DFT results

PET-OMat-S (machine-learned potential) run on Ni5Al6 in Immm, No. 71 (remark: without LO-TO splitting) finished: highest-frequency Γ mode without LO–TO splitting = 370 cm-1
PET-OMat-S (machine-learned potential) run on Ga3PAs2 in I-4m2, No. 119 finished: elastic stiffness coefficient c44 = 51.00 GPa, Poisson's ratio νH in the Hill approximation = 0.238, Vickers hardness predicted by an empirical model = 6.113 GPa, aggregate compressional wave velocity VP = 4.990 km s⁻¹, transverse elastic wave velocity in the polycrystal = 2.924 km s⁻¹, elastic Debye temperature θD = 340.4 K
PET-OMat-S (machine-learned potential) run on NaCuBrI in P3m1, No. 156 finished: elastic stiffness coefficient c11 = 34.68 GPa, elastic stiffness coefficient c12 = 21.15 GPa, elastic stiffness coefficient c13 = 15.08 GPa, elastic stiffness coefficient c33 = 35.34 GPa, elastic stiffness coefficient c44 = -1.32 GPa
PET-OMat-S (machine-learned potential) run on Hf3Sn in Pm-3n, No. 223 finished: lowest zone-center optical phonon frequency (negative if imaginary) = 68.02 cm-1
DFT (PBEsol) run on BeMg3S2Se2 in R3m finished: heat of formation = -1.11 eV per atom
HSEsol run on Co6NiTa2V2 in P3m1, No. 156, (0001)-plane biaxial strain: -3% finished: average DOS within approximately ±0.4 eV of the Fermi level = 0.381 states/eV per atom
HSE06 hybrid DFT run on RhSnTe in P21/c, +3% biaxial strain in the (010) plane finished: longest Te–X distance (X = first-shell neighbor) = 2.983 Å, strain along the (010) plane normal = -1.508 %
PBEsol+DMFT run on Nb2Si2CGe3 in Cmm2, No. 35 finished: maximum dynamically screened moment of a d shell in the paramagnetic state = 0.188 Bohr magnetons, max. instantaneous d moment = 1.747 Bohr magnetons, mass enhancement m*/m = 1.110
r2SCAN meta-GGA run on Sc3Al3WO12 in R3, No. 146 finished: V/N = 10.5 Å³ per atom
r2SCAN meta-GGA run on TaReGe in P-62m finished: heat of formation = -0.20 eV per atom
HSE06+D3 run on CH4N2O in Pnma, at 4 GPa (remark: doubtful: two programs disagree under rVV10) finished: theoretical minimum direct band gap = 6.773 eV
r2SCAN meta-GGA run on La6CuAuAl6Si4 in P-62m, No. 189 finished: average DOS within approximately ±0.4 eV of the Fermi level = 0.441 states/eV per atom
rev-vdW-DF2 run on MoSeTe in P1 finished: V/N = 23.5 Å³ per atom
DFT (PBEsol) run on LuScNb2Si2 in Pmma, No. 51 (remark: doubtful: the cells may differ in a second way, such as a distortion that only some of them made, so their differences needn't come from the stated change) finished: energy relative to the ordered P4mm structure = 0.895 meV per atom
r2SCAN+rVV10 run on Co2Pt in Cmcm, No. 63, [100] axis strained uniaxially by -1.2% finished: average DOS within approximately ±0.2 eV of the Fermi level = 0.603 states/eV per atom, spin polarisation near the Fermi level = -57.29 %, largest on-site spin moment = 2.014 Bohr magnetons, local orbital moment on the most magnetic species = 0.049 Bohr magnetons, ΔE vs. the undeformed cell = 1.053 meV per atom, uniaxial tensile stress (negative in compression) = -2.123 GPa
DFT (PBEsol) run on Ca4ZnCu5Sn2 in Amm2 finished: heat of formation = -0.30 eV per atom
PBEsol+DMFT run on Cr5NiTe8 in P2/m, No. 10 finished: maximum dynamically screened moment of a d shell in the paramagnetic state = 3.928 Bohr magnetons, max. instantaneous d moment = 4.074 Bohr magnetons
DFT-LDA run on Hf2NbSe6 in C2/m, No. 12, same cell size and shape as Hf2VSe6 finished: theoretical E_gap = 0.00 eV
r2SCAN+rVV10 run on Ge2ZrF8 in C2/m finished: a-axis lattice constant = 9.162 Å, b lattice parameter = 7.249 Å, cell length c = 5.061 Å, volumetric mass density = 3.960 g/cm³, average nearest-neighbor distance = 1.963 Å, interaxial angle β in the conventional cell = 104.3 °
HSE06 hybrid DFT run on HfTiGe2O8 in Imm2 finished: theoretical E_gap = 3.46 eV
AM05 run on Sc4Bi3Te in Cmmm, No. 65 (remark: doubtful: it includes the strain energy of another functional's geometry) finished: heat of formation = -0.81 eV per atom
PET-OMat-S (machine-learned potential) run on FeZnPb2O6 in R3, No. 146 finished: GH = 49.57 GPa, polycrystalline Young's modulus (Hill) = 130.9 GPa, elastic stiffness coefficient c11 = 208.7 GPa, elastic stiffness coefficient c12 = 104.1 GPa, elastic stiffness coefficient c13 = 77.15 GPa, elastic stiffness coefficient c33 = 171.4 GPa
r2SCAN meta-GGA run on LaMnSb2 in P4/nmm, No. 129, same cell size and shape as YMnSb2 finished: average DOS within approximately ±0.2 eV of the Fermi level = 0.807 states/eV per atom, largest on-site spin moment = 3.860 Bohr magnetons
r2SCAN meta-GGA run on Ga2CS in I-42d, No. 122 finished: heat of formation = -0.30 eV per atom
HSE06 hybrid DFT run on AgAu2Pb in Cmc21, No. 36, (100)-plane biaxial strain: -0.75% finished: average DOS within approximately ±0.2 eV of the Fermi level = 0.268 states/eV per atom, ΔE vs. the undeformed cell = 0.030 meV per atom, mean in-plane normal stress in the tension-positive convention = -0.107 GPa
HSE06 hybrid DFT run on TiNiPt2AlGa in Pmm2, No. 25, Pmm2 atomic arrangement with 50% mixed pairs finished: theoretical E_gap = 0.00 eV
r2SCAN meta-GGA run on tantalum pentoxide in C2/m, No. 12, [100] axis strained uniaxially by -2.4% finished: theoretical E_gap = 3.57 eV [observed: unstrained Ta2O5 (phase not stated): band gap = 3.9 eV]
DFT-LDA run on Ta2Mo5 in R-3m finished: reflectance (589 nm) = 60.38 %, n(589 nm) = 3.832, imaginary refractive index (589 nm) = 3.917, n(193 nm) = 0.962, imaginary refractive index (193 nm) = 2.966
PET-MAD-S 1.6 (machine-learned potential) run on zinc-blende HgSe in F-43m finished: V/N = 29.8 Å³ per atom [observed: volume = 28.07 Å³/atom (diffraction)]
r2SCAN meta-GGA run on Pb3CGe2 in Imm2, No. 44, at 6 gigapascals finished: V/N = 24.6 Å³ per atom
AM05 run on Tl2Al3P3S3 in Pmm2 (remark: doubtful: it includes the strain energy of another functional's geometry) finished: heat of formation = -0.35 eV per atom
optB88-vdW run on Cu2HgO3 in C2/m, No. 12 finished: average DOS within approximately ±0.4 eV of the Fermi level = 0.524 states/eV per atom